formula & symmetry & case & functional & remark & result & lab value \\
\hline
FeGe2 & I4/mcm, No. 140 & at 9 GPa & HSE06 hybrid DFT & doubtful & volume 13.9 Å³/atom & - \\
PdSn & P63/mmc, No. 194 & - & HSE06 hybrid DFT & - & density of states within about 0.2 eV of the Fermi level 0.365 states/eV per atom; mean Fermi velocity 10.64 10⁵ m/s & - \\
RbInMo2O8 & P-3m1, No. 164 & - & HSE06 hybrid DFT & - & lattice constant a 5.855 Å; lattice constant c 7.814 Å; density 3.723 g/cm³; mean distance to the nearest neighbour 1.890 Å & a = 5.817, c = 7.623 Å (diffraction) \\
Ca2Ta2O7 & Fd-3m & at 5 GPa & LAK & - & volume 12.8 Å³/atom & Ca2Ta2O7 (Fd-3m) at ambient pressure: volume = 12.67 Å³/atom (diffraction) \\
K2MgCl2I2 & I4/mmm, No. 139 & - & DFT (PBEsol) & - & mean electronic relative permittivity 3.212; long-wavelength refractive index (mean over directions) 1.792; birefringence (extraordinary less ordinary index) 0.051 & - \\
Ag4Ta2AsPO12 & P1, No. 1 & - & r2SCAN meta-GGA & - & static dielectric constant 13.1 & - \\
TaTi2SiC4 & P3m1 & - & HSE06 hybrid DFT & - & density of states within about 0.2 eV of the Fermi level 0.204 states/eV per atom & - \\
LaPbSbO6 & P312, No. 149 & - & r2SCAN meta-GGA & - & electron effective mass 0.51 m_e & - \\
LaGa6Pd & P4/mmm, No. 123 & - & BEEF-vdW & - & volume 19.9 Å³/atom & - \\
CsKPdI4 & Pmmm, No. 47 & - & SevenNet-l3i5 (machine-learned potential) & - & formation energy -1.09 eV/atom & - \\
Te4O4SeS3 & Cm, No. 8 & - & r2SCAN+D3(BJ) & - & volume 19.3 Å³/atom & - \\
In4SbBi3 & P-43m, No. 215 & - & SG4 & without LO-TO splitting & highest zone-center phonon 159 cm-1 & - \\